First-principles data

| Compound | Space group | System | Functional | Remark | Result | measured |
|---|---|---|---|---|---|---|
| Mg2Cd2S2TeSe | Pm | - | PET-MAD-S 1.6+D3(BJ) (machine-learned potential) | - | formation energy -1.1 eV atom⁻¹ | - |
| thenardite (Na2SO4) | Fddd | (010) surface, 11.9 Å film | MACE-MPA-0 (machine-learned potential) | - | specific surface energy 0.5 J/m² | - |
| L10 NiFe | P4/mmm | (110) surface, 3.5 Å film | PBEsol | - | WF 4.8 eV | - |
| RuNiSi4 | P4/mmm | - | PBE | - | bulk elastic modulus 156 GPa | - |
| anhydrous calcium sulfate (CaSO4) | P6222 | neutral calcium vacancy, simulation box of 36 atoms | PBE | - | net spin magnetisation per cell 2 μ_B; maximum local spin moment 0.222 μ_B | - |
| ZnPb | Pm-3m | (110) surface, 15.5 Å film | PBE | - | specific surface energy 0.3 J/m² | - |
| In3GaTe4 | Pm | - | PET-MAD-S 1.6+D3(BJ) (machine-learned potential) | - | mean atomic volume 34 Å3/atom | - |
| HfRhSi | P-62m | - | vdW-DF-cx | doubtful: it includes the strain energy of another functional's geometry | formation energy -1.1 eV atom⁻¹ | - |
| InGaAlAs3 | Pm | - | HSE06@PBE | - | calculated band gap Eg 1.2 eV | - |
| phenacite-type trigermanium tetranitride | - | - | LDA | doubtful: it includes the strain energy of another functional's geometry | formation energy -0.4 eV atom⁻¹ | Ge3N4 (phase not stated): formation enthalpy -61.9 kJ/mol (298 K) |
| hafnium zirconate (HfZrO4) | P-4m2 | copper-for-zirconium substitution, substitution level 1/4 | PBEsol | - | calculated largest energy gap near the Fermi level 3.365 eV; calculated energy of the lowest unoccupied state relative to the highest occupied state 0.117 eV | - |
| stishovite (SiO2) | P42/mnm | - | PBE | - | lattice parameter a 4.233 Å; c-axis length 2.694 Å | a = 4.177, c = 2.666 Å (single crystal, 297 K, single-crystal X-ray diffraction) |
| Sb4S3Te3 | P1 | neutral sulfur-on-antimony antisite defect (next to 2 S and 4 Te), 40 atoms per supercell, pure elements as reference | PBE+D3(BJ) | - | E_f 1.1 eV | - |
| CoPtCu5 | Cm | (010) surface plane, t_film = 6.5 Å | EAM (force field) | - | specific surface energy 2.1 J/m² | - |
| theta-Al2O3 | C2/m | - | PBE | - | calculated largest energy gap near the Fermi level 4.587 eV; calculated energy of the lowest unoccupied state relative to the highest occupied state 4.587 eV | band gap 7.4 eV (θ) |
| SnPt4Se10 | C2/m | two-dimensional (2D) nanosheet, 1 ML | PBE+D3(BJ) | - | ionization energy 5.4 eV | - |